Simulation summary

* ReWMoO₉ [P3m1, No. 156]: PET-MAD-S 1.6 (machine-learned potential) (remark: doubtful: the cell and its end members may not have kept one structure) energy of mixing from W2MoO9 and Re2MoO9 in the P-3m1 structure -3.239 meV/atom
* Sn₂GeTe₆, atomically thin sheet: r2SCAN density of states within about 0.4 eV of the Fermi level 0.492 states/eV per atom
* InGaPSb [P3m1]: PBEsol density of states within about 0.2 eV of the Fermi level 0.175 states/eV per atom
* NiAgAl₂ [R-3m, No. 166], (11-20) surface, 5.6 Å thick: PBEsol mean distance to the nearest neighbour 2.468 Å, distance between the film's outermost nuclei 4.310 Å, shortest distance between two atoms 2.338 Å
* SnPb₃S₄ [Pm-3m, No. 221]: LDA bulk modulus 66 GPa
* HfSi₃O₈ [P2, No. 3]: PBE lattice constant a 4.401 Å, lattice constant b 5.147 Å, lattice constant c 4.742 Å
* In₂GaAlP₄ [P3m1, No. 156], point defect Zn(Al), 1 in every 4 substituted: PBEsol (remark: doubtful) calculated widest gap near the Fermi level 0.841 eV; vs experiment: undoped Al0.25Ga0.25In0.5P (alloy, F-43m): band gap 2.25 eV (disordered alloy, at direct-indirect crossover composition)
* NbW2S4Se2 [Cm], sheet, 2 layers: PBE+D3(BJ) density of states within about 0.2 eV of the Fermi level 0.401 states/eV per atom
* Rh₃Co₇ [P3m1, No. 156], point defect Fe(Co) (site 2 of 7), doped with 14.3% iron: r2SCAN lattice constant a 2.610 Å, lattice constant c 20.39 Å, mean distance from the doped site to its 12 nearest neighbours 2.537 Å, change in volume per atom 1.228 %
* MnFeGaAs [P2₁, No. 4], (001) surface, 4.7 Å thick: PBEsol surface energy 1.2 J/m2
* Cd2SeTe [P4/nmm], (100) surface, 6.3 Å film: r2SCAN (remark: doubtful) density of states within about 0.2 eV of the Fermi level 0.293 states/eV per atom
* TiO2(B) [C2/m]: LDA (remark: doubtful: it includes the strain energy of another functional's geometry) formation energy -3.4 eV/atom; vs experiment: TiO2 (rutile, P42/mnm): formation enthalpy -945 kJ/mol, or -3.26 eV/atom (298 K)
* TaCo2 [Fd-3m], Fe substituting for Co, 1 in 16: PBE (remark: doubtful) net spin moment of the cell 6.332 μB
* 2H-SiC [P6₃mc, No. 186], (10-10) surface, H-capped slab of thickness 13.4 Å: PBEsol electron affinity 2.4 eV
* TiS3 [P21/m], neutral S vacancy (site 3 of 3), under -1% of biaxial strain in the (001) plane, 32-atom cell: PBE+D3(BJ) largest shift of a host atom 0.973 Å
* NiTe₂ [Pa-3, No. 205], point defect Ni(Te)⁰, 24 atoms per supercell: PBEsol (remark: doubtful: the moment doesn't fit the electron count, so bands are partly filled on this k-mesh) net spin moment of the cell 0.881 μB, largest spin moment on one atom 0.449 μB
* Ti₃AlN₄ [P-43m, No. 215], point defect Va(N)⁰, 32 atoms per supercell: PBEsol density of states within about 0.4 eV of the Fermi level 0.564 states/eV per atom
* HfZr2CN2 [Immm], (001) surface, 9.8 Å film: PBE surface energy 2.3 J/m2
* MgZnSe₂ [P3m1, No. 156], (11-20) surface, 8.3 Å thick: PBE surface energy 0.3 J/m2
* Mg₃NiF₈ [P2/m, No. 10]: HSE06 calculated gap between filled and empty levels 6.411 eV, largest spin moment on one atom 1.796 μB
* Cu [Fm-3m], neutral Cu interstitial, 27-atom cell: PBEsol density of states within about 0.4 eV of the Fermi level 0.303 states/eV per atom
* W₃MoO₁₂ [Cm, No. 8]: PBEsol (remark: doubtful) mean electronic relative permittivity 6.200, long-wavelength refractive index (mean over directions) 2.490
* zinc-blende AlP, (110) surface, 9.7 Å thick: PBEsol+D3 (remark: doubtful: it includes the strain energy of another functional's geometry) surface energy 1.2 J/m2
* Hf4C3N [R-3m], (11-20) surface, 6.6 Å film: r2SCAN density of states within about 0.2 eV of the Fermi level 0.309 states/eV per atom
* rhombohedral BiAlO3 [R3c]: PBE formation energy -2.1 eV/atom
* In₃PAs₂ [P3m1, No. 156], point defect Va(As)⁰ (site 2 of 2), 24 atoms per supercell: PBE (remark: doubtful: the moment doesn't fit the electron count, so bands are partly filled on this k-mesh) net spin moment of the cell 0.776 μB, largest spin moment on one atom 0.056 μB
* Ca2N [R-3m], (11-20) surface, 3.6 Å film: r2SCAN work function 2.0 eV; vs experiment: Ca2N (R-3m): work function 2.6 eV (photoemission)
* RhAl3 [Pm-3m], (111) surface, 6.7 Å film: SevenNet-l3i5 (machine-learned potential) surface energy 0.7 J/m2
* Ta₃NbO₁₀ [Pm, No. 6], point defect Va(O)⁰ (site 3 of 10), 28-atom supercell, elemental reference states: MACE-MPA-0 (machine-learned potential) formation energy 5.4 eV
* rock-salt TiN, (001) surface, 8.4 Å thick: PET-MAD-S 1.6 (machine-learned potential) surface energy 1.3 J/m2
* Na₂AuSn [F-43m, No. 216], point defect Au(Na)⁰ (next to 4 Na and 4 Sn), 32-atom supercell, elemental reference states: PBEsol formation energy -0.2 eV
* IrPtGeSi [Pmc2₁, No. 26], (110) surface, 9.3 Å thick: PBEsol mean distance to the nearest neighbour 2.413 Å, distance between the film's outermost nuclei 8.295 Å, shortest distance between two atoms 2.371 Å